{"compound": "tetragonal WTi2Zr2Ba5N10", "space_group": "P4", "method": "r2SCAN+rVV10", "rigidity modulus [GPa]": 31, "modulus of elasticity in tension [GPa]": 84}
{"compound": "tetragonal BeSrSbF", "space_group": "P4/nmm", "method": "hybrid DFT (HSE06)", "calculated minimum direct energy gap [eV]": 1.17}
{"compound": "orthorhombic BaY2S4 (barium yttrium sulfide)", "space_group": "Pnma", "method": "HSEsol, of the electrons alone, at long wavelengths", "refractive index anisotropy (Δn)": 0.053, "index of refraction": 2.323}
{"compound": "monoclinic Sr2DyTaO6 (strontium dysprosium tantalum oxide)", "space_group": "P21/c", "system": "temperature: 300", "method": "DFT (r2SCAN)", "κL along c at 300 K (r2SCAN-BTE) [W/(m K)]": 3.19}
{"compound": "tetragonal ZnLaPO", "space_group": "P4/nmm", "system": "temperature: 300", "method": "hybrid DFT (HSE06)", "highest principal lattice thermal conductivity at 300 K from the Peierls–Boltzmann equation with the HSE06 hybrid functional [W/(m K)]": 10.52, "orientation-averaged phonon thermal conductivity at 300 K excluding phonon-isotope scattering (BTE with the HSE06 hybrid functional) [W/(m K)]": 8.25, "fractional four-phonon scattering rate Γ4/Γ_tot of heat-carrying phonons at 300 K from the HSE06 Boltzmann transport equation (BTE) [%]": 5.9, "HSE06 BTE mean free path Λ50 at 50% thermal conductivity accumulation at 300 K [nm]": 30.8, "a-axis lattice thermal conductivity at 300 K (BTE, HSE06) [W/(m K)]": 10.52, "κ_lat along the b axis at 300 K from the phonon Boltzmann equation in HSE06 [W/(m K)]": 10.52}
{"compound": "rhombohedral Ga2Pt2TiZrLi2", "space_group": "R3m", "method": "DFT (r2SCAN)", "formation energy from the elements [eV per atom]": -0.89}
{"compound": "MnPtO4", "space_group": "P2/m", "system": "temperature: 300", "method": "Boltzmann equation in the hybrid HSE06", "mean frequency-normalised phonon linewidth at 300 K from HSE06 Boltzmann transport [%]": 0.81, "κC/(κP + κC) at 300 K (phonon BTE, HSE06) [%]": 0.51}
{"compound": "PrWN3", "space_group": "Pna21", "method": "r2SCANh", "V/N [Å³/atom]": 12.8}
{"compound": "LiNiPO4", "space_group": "Imma", "method": "derived from harmonic phonons (r2SCAN+U, with PBEsol+U's Born charges)", "volumetric specific heat at 298 K from r2SCAN+U harmonic phonons [MJ/(m³·K)]": 3.10}
{"compound": "rhombohedral Sc2TeS", "space_group": "R3m", "method": "DFT (r2SCAN)", "V/N [Å³/atom]": 21.1}
{"compound": "SmFeO3", "space_group": "R3c", "method": "r2SCAN+U", "V/N [Å³/atom]": 11.7, "lab value": "SmFeO3 (Pnma): volume 11.63 Å³/atom (diffraction)"}
{"compound": "tetragonal ZnLa2CsTe4I", "space_group": "I4/mcm", "method": "DFT (r2SCAN)", "formation energy from the elements [eV per atom]": -1.49}
{"compound": "BAs", "space_group": "P42/mnm", "method": "hybrid DFT (HSE06)", "calculated minimum direct energy gap [eV]": 1.83, "calculated band gap in the presence of spin-orbit coupling [eV]": 1.26, "lab value": "BAs (zinc blende, F-43m): smallest direct gap 4.12 eV (300 K, spectroscopic ellipsometry); BAs (zincblende, F-43m): band gap 1.82 eV"}
{"compound": "trigonal Zr9Mg3C2N10", "space_group": "P-3m1", "method": "DFT (r2SCAN)", "rigidity modulus [GPa]": 178, "modulus of elasticity in tension [GPa]": 427}
{"compound": "cubic La4Ir6O19 (lanthanum iridium oxide)", "space_group": "I23", "method": "DFT (r2SCAN)", "remark": "the magnetic order is undecided", "highest magnetic moment on any atom [Bohr magnetons]": 0.62, "μ_0M_s [T]": 0.06, "energy of the lowest non-ferromagnetic order relative to the ferromagnetic state [meV per magnetic atom]": -8}
{"compound": "rhombohedral FeCuO2", "method": "r2SCAN+U with the gap of HSE06, with independent particles", "extinction coefficient k of the film at 365 nm": 0.90, "n (film, λ = 365 nm)": 2.73}